Computed values

orthorhombic K3Li2VF9 (Amm2, No. 38) / PBE+U / average volume per atom 15.1 Å^3/atom
orthorhombic TaW (Cmmm, No. 65) / GGA-PBE / near-Fermi-level density of states (DOS, window half-width ≈ 0.2 eV) 0.759 states/eV per atom / ⟨v_F⟩ 6.318 10⁵ m/s / Hill-averaged shear modulus G_H 74.88 GPa / Hill Young's modulus E_H 204.0 GPa / energy per atom referenced to the Imma structure 40.58 meV per atom / Poisson's ratio ν_H in the Hill approximation 0.362
hexagonal BaAlPb (P-6m2, No. 187) / GGA-PBEsol / theoretical bandgap 0.00 eV
HgZnSTe (R3m) / MACE-MPA-0 (machine-learned potential) (remark: without LO-TO splitting) / ω_max(Γ) 222 1/cm
tetragonal ZrMoCoSi2 (I-4m2, No. 119), (001) plane strained biaxially by +0.5% / MACE-MPA-0 (machine-learned potential) / average volume per atom 15.3 Å^3/atom
orthorhombic Co2PtNi (Cmmm, No. 65) / EAM (force field) / bulk modulus 195 GPa
orthorhombic BaFe2S3 (Cmcm, No. 63), under uniaxial strain of +0.75% in the [100] direction / GGA-PBE (remark: doubtful) / lattice parameter along the a axis 8.820 Å / unit-cell edge length b 10.68 Å / c 5.174 Å / crystallographic density D_x 4.704 g/cm³ / average nearest-neighbour interatomic distance 2.354 Å / shortest Fe–neighbor distance in the first coordination shell 2.170 Å [experiment: BaFe2S3 (Cmcm): a = 8.784, b = 11.219, c = 5.286 Å (diffraction, on the paper's own axes)]
trigonal NiCuIn3 (P3m1, No. 156), under uniaxial strain of -0.5% in the [1-100] direction / PET-OMat-S (machine-learned potential) / average volume per atom 18.9 Å^3/atom
hexagonal Ti4C3Si (P6_3/mmc, No. 194) / GGA-PBEsol / minimum optical phonon frequency ω_min at the Γ point (imaginary modes negative) 76.59 1/cm
6H-SiC (P6_3mc, No. 186) / GGA-PBEsol / energy per atom referenced to the R3m structure -0.27 meV per atom
W2Se3Te, free-standing 2D crystal, -2% equibiaxial in-plane strain / GGA-PBE (remark: doubtful) / valence band maximum below the vacuum level 5.11 eV
zinc-blende MgTe / WC / Hill-averaged shear modulus G_H 11.44 GPa / Hill Young's modulus E_H 31.06 GPa / elastic modulus C11 45.46 GPa / elastic modulus C12 31.88 GPa / elastic modulus C44 16.22 GPa
rhombohedral W2MoN3 (R3, No. 146) / PET-MAD-S 1.6 (machine-learned potential) / elastic modulus C44 46.53 GPa
hexagonal MoSSe (P-6m2, No. 187), under uniaxial strain of +0.5% in the [0001] direction / GFN1-xTB (tight binding) (remark: doubtful: it relaxed to a cell whose proportions differ from the given one's by over 8%) / average volume per atom 19.1 Å^3/atom
rhombohedral MnFe3 (R-3m, No. 166) / PET-OMat-S (machine-learned potential) / ΔH_f 0.05 eV per atom
monoclinic LaSbO3 (P2_1/m, No. 11), in the unit cell of LaAsO3 / HSE / theoretical lowest direct band-gap energy E_dir 2.039 eV
hexagonal NbWTe4 (P-6m2, No. 187) / r²SCAN / near-Fermi-level density of states (DOS, window half-width ≈ 0.2 eV) 0.513 states/eV per atom
CoAl2O4 spinel / GGA-PBEsol / theoretical bandgap 0.84 eV [experiment: CoAl2O4 (Fd-3m): band gap = 3.9 eV (powder, nanostructure, diffuse reflectance)]
trigonal Ge5C7 (P3m1, No. 156), (0001) plane strained biaxially by -3% / DFT-LDA / near-Fermi-level density of states (DOS, window half-width ≈ 0.4 eV) 0.144 states/eV per atom
Ga6PNAs4 (Pmm2) / GFN1-xTB (tight binding) / average volume per atom 21.6 Å^3/atom
cubic Hf3SnO8 (P-43m, No. 215), 5 GPa / DFT-LDA / theoretical bandgap 4.09 eV
monoclinic In6Se7 (P2_1/m, No. 11), under uniaxial strain of -0.8% in the [010] direction / PET-OMat-S (machine-learned potential) / E_strain 0.293 meV per atom / axial stress under uniaxial loading (tensile positive) -0.435 GPa
monoclinic Sn2GeSiO8 (C2, No. 5) / MACE-MPA-0+D3(BJ) (machine-learned potential) / bulk modulus 11 GPa
monoclinic SnSi7Ge8 (Cm, No. 8), (100) plane strained biaxially by +1.2% / HSE06@PBE / theoretical lowest direct band-gap energy E_dir 0.792 eV